Calculated properties

* PbCl₂ [Fm3̄m]: RPBE atomic volume 31 A^3/atom [measured: PbCl2 (Pnma): volume = 25.91 Å³/atom (diffraction)]
* Sn₂SiGeO₈ [P1], -1.6% biaxial strain in the (010) plane: PET-MAD-S 1.6 (machine-learned potential) atomic volume 18 A^3/atom
* GaIn₂P₂As [P3m1]: GFN1-xTB (tight binding) atomic volume 25 A^3/atom
* B2 MgAg [Pm-3m]: DFT-r2SCAN atomic volume 18 A^3/atom [measured: volume = 16.85 Å³/atom (diffraction)]
* ReSSe [R3m]: PBE+D3(BJ) atomic volume 18 A^3/atom
* MgSnCdO₃ [Pmm2]: MACE-MPA-0 (machine-learned potential) atomic volume 18 A^3/atom
* ordered Ge₀.₅Si₁.₅C₃ [Cm], -2.4% biaxial strain in the (010) plane: CHGNet 0.3.0 (machine-learned potential) (remark: doubtful: it relaxed to a cell whose proportions differ from the given one's by over 8%) atomic volume 9 A^3/atom
* Cs2TiCl6 [Fm-3m]: AM05 atomic volume 32 A^3/atom [measured: volume = 29.64 Å³/atom (diffraction)]
* TaK₂Cl₆ [Fm3̄m]: DFT-PBEsol atomic volume 26 A^3/atom [measured: volume = 27.72 Å³/atom (293 K, diffraction)]
* ZrHfSi₂O₈ [C222]: CHGNet 0.3.0 (machine-learned potential) atomic volume 12 A^3/atom
* Mg₂AuNi [P4/mmm], +0.5% biaxial strain in the (110) plane: DFT-PBE atomic volume 16 A^3/atom
* NaInSe2 [R-3m], +1.2% uniaxial strain along [1-100]: PET-OMat-S+D3(BJ) (machine-learned potential) atomic volume 24 A^3/atom [measured: unstrained NaInSe2 (R-3m): volume = 23.79 Å³/atom (diffraction)]
* NaCl-type SnTe: WC atomic volume 31 A^3/atom [measured: volume = 31.11 Å³/atom (diffraction)]
* AlInSc₂N₄ [R3̄m], -2% uniaxial strain along [0001]: PET-OMat-S (machine-learned potential) atomic volume 11 A^3/atom
* RuO₄ [C2/c]: rev-vdW-DF2 atomic volume 15 A^3/atom
* ordered Si₁.₅Ge₀.₅C [Imm2], -1.6% uniaxial strain along [100]: PET-MAD-S 1.6 (machine-learned potential) atomic volume 13 A^3/atom
* PtRuMn₂Sb₂ [Pmn2₁]: DFT-PBEsol atomic volume 17 A^3/atom
* HgPb₂Se₃ [P3̄m1]: DFT-PBE atomic volume 28 A^3/atom
* zinc-blende Si₀.₅Ge₀.₅ [F4̄3m], at 4 GPa: PET-OMat-S (machine-learned potential) atomic volume 21 A^3/atom
* Ga3YN4 [Cm]: GFN1-xTB (tight binding) (remark: doubtful: it relaxed to a cell whose proportions differ from the given one's by over 8%) atomic volume 11 A^3/atom
* BaSrIrO4 [I4mm], -2% biaxial strain in the (001) plane: DFT-PBEsol atomic volume 14 A^3/atom
* rock-salt SnS [Fm-3m]: PET-OMAD-S (machine-learned potential) atomic volume 24 A^3/atom [measured: volume = 24.39 Å³/atom (diffraction)]
* InAlO3 [R3]: DFT-PBE atomic volume 11 A^3/atom
* AgNi [P6̄m2]: PET-OMat-S (machine-learned potential) atomic volume 14 A^3/atom
* VTiO₄ [Pnc2], -1% uniaxial strain along [001]: PET-OMat-S (machine-learned potential) atomic volume 10 A^3/atom
* W4S3Se5 [P3m1], +1% biaxial strain in the (0001) plane: GFN1-xTB (tight binding) atomic volume 18 A^3/atom
* NiWO4 [P2/c], spins alternating (001) planes: DFT-PBE atomic volume 11 A^3/atom [measured: NiWO4 (P2/c): volume = 10.65 Å³/atom (diffraction)]
* Ni₄Pd₂PtFe [Pmm2], -0.5% biaxial strain in the (010) plane: PET-OMat-S (machine-learned potential) atomic volume 13 A^3/atom
* GeBi₄Te₇ [P3̄m1]: DFT (LDA) atomic volume 32 A^3/atom
* LuSiGeNbO₈ [I4̄m2], at 4 GPa: rVV10 atomic volume 11 A^3/atom
* Zn₄CuAs₃ [P6̄m2]: PET-OMat-S (machine-learned potential) atomic volume 19 A^3/atom
* Bi₃Li₂NaS₆ [C2/m], +1.5% biaxial strain in the (010) plane: DFT-PBE atomic volume 23 A^3/atom